| compound | symmetry | system | theory | result | lab value |
|---|---|---|---|---|---|
| tetragonal Ba2CuMoO6 | I4/mmm, tetragonal | - | r²SCAN+U | ρ_calc 6.57 g/cc; decomposition energy (negative if stable) 12 meV atom⁻¹ | - |
| palmierite-type Ba3Nb2O8 | - | - | r2SCAN meta-GGA | net magnetization 0.00 μB per atom | - |
| tetragonal Sc4MgHfOs4 | P4/m, tetragonal | - | DFT (PBEsol) | modulus of elasticity in shear 68 GPa; Young modulus 176 GPa | - |
| cubic RbBiO3 | Pm-3m, cubic | compare: structure | DFT-LDA | V0 (LDA) 14.79 Å³/atom; E_f (LDA) -1.350 eV atom⁻¹ | - |
| tetragonal BeSiN2 | P-4m2, tetragonal | - | r2SCAN meta-GGA | atomic volume 8.3 Å³/atom | BeSiN2 (Pna21): volume = 8.36 Å³/atom (diffraction) |
| Ti4GeSi3 | P21/m | - | r2SCAN meta-GGA | E_f -0.75 eV atom⁻¹ | - |
| orthorhombic ScGa2 | Cmcm, orthorhombic | (112) surface plane | r²SCAN+rVV10 | E_surf 1.28 J/m² | - |
| monoclinic HoCo3O6 | C2/m, monoclinic | - | r2SCAN meta-GGA | atomic volume 10.6 Å³/atom | - |
| GaAl3N4 | P-43m | - | r2SCAN meta-GGA | E_f -1.37 eV atom⁻¹ | - |
| monoclinic SrB2O4 | C2, monoclinic | - | r2SCAN meta-GGA | ρ_calc 3.35 g/cc; decomposition energy (negative if stable) 14 meV atom⁻¹; E_coh 6.56 eV atom⁻¹ | - |
| tetragonal FeCo3Ni4 | I4/mmm, tetragonal | - | r2SCAN meta-GGA | minimum plasma energy ħω_p over all directions 6.77 eV; max. eigenvalue of the ωp tensor 6.97 eV; a-axis plasma energy ħω_p 6.77 eV; plasma frequency along the b axis 6.77 eV; ħω_p,c 6.97 eV; rms Fermi velocity 6.49 10⁵ m/s | - |
| orthorhombic ScOF | Pmn21, orthorhombic | - | r2SCAN meta-GGA | ρ_calc 3.97 g/cc; decomposition energy (negative if stable) 32 meV atom⁻¹; E_coh 6.63 eV atom⁻¹ | - |
| tetragonal LaIr2BeSi | I4mm, tetragonal | - | r2SCAN meta-GGA | net magnetization 0.00 μB per atom | - |
| orthorhombic SrCaMgPd2 | Pnma, orthorhombic | - | r2SCAN meta-GGA | E_f -0.53 eV atom⁻¹ | - |
| monoclinic Rb2WOF6 | Cm, monoclinic | (021) surface plane | r²SCAN+U+rVV10 | E_surf 0.19 J/m² | - |
| trigonal ZrNbC2 | P-3m1, trigonal | - | r2SCAN meta-GGA | net magnetization 0.00 μB per atom | - |